Calculated properties

formula & symmetry & system & theory & remark & result & experimental value \\
\hline
cubic perovskite strontium manganite & - & - & r²SCAN+rVV10 & - & shear modulus (Hill average) 128.8 GPa; Young's modulus (Hill average) 319.3 GPa; largest spin moment on one atom 2.679 μB; Poisson's ratio (Hill average) 0.239; longitudinal speed of sound in a polycrystal 8.045 km/s; transverse speed of sound in a polycrystal 4.709 km/s & ordered moment 2.6 μB (for Mn, 77 K, neutron diffraction) \\
BePr₃PSe₄ & No. 215 & at 1 GPa & DFT-PBEsol & - & density of states at the Fermi level 2.983 states/eV per atom; spin polarisation near the Fermi level 100 %; largest spin moment on one atom 1.939 μB & - \\
Cd₅ZnS₃Se₃ & No. 156 & -0.5% biaxial strain in the (0001) plane & PET-OMat-S (machine-learned potential) & - & volume 26.8 Å³ per atom & - \\
H2TaNbO6 & R32 & - & DFT (LDA) & - & formation energy -2.38 eV per atom & - \\
Al₃As₂Sb & No. 156 & +1% biaxial strain in the (0001) plane, other dimensions held & DFT-r2SCAN & - & mean distance to the nearest neighbour 2.516 Å; shortest distance from Sb to its first shell of neighbours 2.608 Å; longest distance from Sb to its first shell of neighbours 2.681 Å & - \\
SnO & Cmc21 & - & DFT (LDA) & doubtful: it relaxed to a cell whose proportions differ from the given one's by over 8% & formation energy -1.40 eV per atom & SnO (tetragonal, P4/nmm): formation enthalpy -286 kJ/mol \\
NiAuZn₂Ge₂ & No. 160 & on the lattice of PtAuZn2Ge2 & DFT-PBE & - & density of states within about 0.2 eV of the Fermi level 0.378 states/eV per atom & - \\
RuCo₂PtSi₈ & No. 160 & -3% biaxial strain in the (0001) plane, other dimensions held & SevenNet-0 (machine-learned potential) & - & energy relative to the unstrained cell 26.39 meV/atom; mean in-plane stress, positive in tension -10.65 GPa & - \\
MgCdCu₂O₄ & No. 6 & - & PET-OMat-S (machine-learned potential) & - & volume 12.8 Å³ per atom & - \\
Zn2TeS & P4/mmm & - & DFT-PBEsol & - & volume 19.5 Å³ per atom & - \\
SnSi₂O₆ & No. 5 & - & DFT-PBEsol & - & density 3.532 g/cm³; mean distance to the nearest neighbour 1.662 Å; lattice constant a 9.199 Å; lattice constant b 4.869 Å; lattice constant c 5.686 Å; β of the conventional cell 90.70 ° & - \\
SrZrO₃ (strontium zirconate) & No. 221 & on the lattice of SrTiO3 & DFT-PBE & - & hole mass (harmonic mean over directions) 0.575 m_e & - \\
MoSeS (molybdenum sulfide selenide) & No. 187 & +1.5% biaxial strain in the (0001) plane & PBE+D3(BJ) & - & mean electron effective mass 0.75 electron masses & - \\
Cd₂HfTiO₆ & No. 146 & - & mBJ & - & hole mass (harmonic mean over directions) 1.661 m_e & - \\
GeSi₄C₄Sn & No. 44 & +2% biaxial strain in the (001) plane & MACE-MPA-0 (machine-learned potential) & - & volume 13.4 Å³ per atom & - \\
GeSi2 & P3m1 & - & DFT-PBE & - & calculated smallest direct gap 1.091 eV & - \\
WReS2Te2 & P-6m2 & - & r²SCAN+D3(BJ) & - & formation energy -0.21 eV per atom & - \\
half-Heusler LiInSn & - & - & PET-MAD-S 1.6 (machine-learned potential) & - & lowest optical phonon at the zone centre (negative if imaginary) 155.1 cm⁻¹ & - \\
ZrTe2 & P-3m1 & -0.5% biaxial strain in the (0001) plane & DFT (LDA) & - & calculated band gap 0.00 eV & - \\
SnGeSi2S8 & Pmmm & - & PBE+D3 & - & density of states within about 0.4 eV of the Fermi level 0.219 states/eV per atom & - \\
RuCo₅O₈ & No. 8 & - & PBE+U & - & formation energy -1.35 eV per atom & - \\
Na₃GaO₃ & No. 12 & - & DFT-PBE & doubtful & hole mass (harmonic mean over directions) 3.958 m_e & - \\
LiLa4NiO8 & Cmmm & - & PBE+U & - & largest spin moment on one atom 1.020 μB & - \\
RbMgHBr₂ & No. 47 & - & MACE-MPA-0 (machine-learned potential) & - & lowest optical phonon at the zone centre (negative if imaginary) 69.41 cm⁻¹ & - \\
EuH₂ (europium(II) hydride) & No. 62 & - & DFT-r2SCAN & - & net magnetic moment 2.33 μB per atom & - \\
YBiTe₂ & No. 156 & - & PBE+D3(BJ) & - & volume 32.4 Å³ per atom & - \\
AlBN2 & P-4m2 & +3.6% shear strain between [100] and [001] & DFT-PBEsol & - & mean distance to the nearest neighbour 1.678 Å; shortest distance from Al to its first shell of neighbours 1.831 Å; longest distance from Al to its first shell of neighbours 1.855 Å & - \\
RbNbF3 & Pm-3m & at 4 GPa & DFT-PBE & - & density of states within about 0.2 eV of the Fermi level 1.149 states/eV per atom & - \\
Ga₂Al₅P₂As₅ & No. 160 & - & DFT-PBE & - & calculated smallest direct gap 1.128 eV & - \\
In2TeSe & Cm & - & HSE06@PBE & - & calculated band gap 0.69 eV & - \\
Si₂CGe & No. 160 & - & PET-OMAD-S (machine-learned potential) & - & formation energy 0.30 eV per atom & - \\
RhCoAl₄ & No. 123 & - & DFT-PBEsol & - & formation energy -0.55 eV per atom & - \\